Calculated properties

crystal; space group; system; experiment; theory; remark; calculated energy band gap [eV]
ordered CdSe0.5Te0.5; P-4m2; -; -; HSE06+D4+SOC; -; 1.07
SrCuOTe; Cmcm; -; -; DFT-PBE; doubtful: it relaxed to a cell whose proportions differ from the given one's by over 8%; 0.00
wurtzite CdS; P63mc; -; band gap = 2.4 eV (bulk); GW (G0W0@PBE); -; 2.11
GeSi2N4; Pm; +0.5% uniaxial strain along [010]; -; GFN1-xTB (tight binding); -; 3.97
Th2In; I4/mcm; -; -; DFT-PBEsol; -; 0.00
Ti2InN; P63/mmc; +1.5% uniaxial strain along [0001]; unstrained Ti2InN (Cr2AlC type, P63/mmc): band gap = 0 eV (a metal, no gap); DFT-PBEsol; -; 0.00
wurtzite AlN; P63mc; -; band gap = 6.2 eV (2H, 300 K); hybrid DFT (HSE06); -; 5.55
MgSn3Cd2O6; P4mm; at 4.5 GPa; -; HSE06@PBE; -; 0.60
ordered Sn0.5Si0.5O2; Cmmm; +1.5% shear strain between [010] and [100]; -; DFT-PBEsol; -; 2.08
21R-SiC; -; +1.5% biaxial strain in the (11-20) plane; unstrained SiC (21R, R3m): band gap = 2.86 eV (exciton energy gap, at 4.2 or 6 K); PW91; -; 1.73
ordered Hg0.25Zn0.75S; Pm; at 1.5 GPa; -; PBE+D3; -; 1.37
W3MoS7Se; P3m1; -; -; DFT (LDA); -; 0.69
thortveitite-type Mg2As2O7; C2/m; -; -; LAK; -; 4.29
Ca2CuO3; Immm; -; band gap = 1.7 eV (electron spectroscopy); PBEsol+D3; -; 0.00
ordered Ge2.5Si0.5N4; Pm; -; -; rev-vdW-DF2; -; 2.39
ordered Mg0.5Zn0.5Se; P3m1; -; -; PBEsol+U; -; 1.52
ordered CsI0.75Br0.25; Im-3m; at 6 GPa; -; hybrid DFT (HSE06); -; 4.53
ferroelectric LiNbO3; R3c; -; optical gap = 3.8 eV (single crystal, onset of fundamental absorption, approximate); PW91; -; 3.51
Ta3SnS6; P63/mcm; +2% biaxial strain in the (11-20) plane, other dimensions held; -; DFT-PBEsol; -; 0.00
BiSbS3; -; sheet, +0.8% biaxial strain in its plane; -; DFT-PBEsol; -; 0.70
Cd2Bi2S4IBr; Cm; -; -; optB88-vdW; -; 1.76
MgTlH3; Pm-3m; +3% biaxial strain in the (110) plane, other dimensions held; -; DFT-PBEsol; -; 0.80
ordered Mg0.5Zn0.5Te; P-4m2; -; -; PBE0; -; 3.16
BaLu2Ti; P-6m2; -; -; DFT-PBE; -; 0.00
SrMg3; P63/mmc; +1.5% biaxial strain in the (0001) plane; -; DFT-PBE; -; 0.00
HfSnGeSi3N8; Pm; at 6 GPa; -; HSE06@PBE; -; 3.30
Sn2Ti2SSe7; P3m1; -; -; hybrid DFT (HSE06); -; 0.60
GeWO5; I4mm; at 2 GPa; -; DFT-PBE; -; 1.86
Ba3ZrTi2O9; Pmm2; -; -; r²SCAN+rVV10; -; 2.57
BaPbHf2O6; P4/mmm; -; -; DFT-PBEsol; -; 3.49
LuGaO3; P63/mmc; -1.6% biaxial strain in the (11-20) plane; -; HSE06@PBE; -; 4.26
MoReS6; P4/m; at 6 GPa; -; r²SCAN+SOC; -; 0.00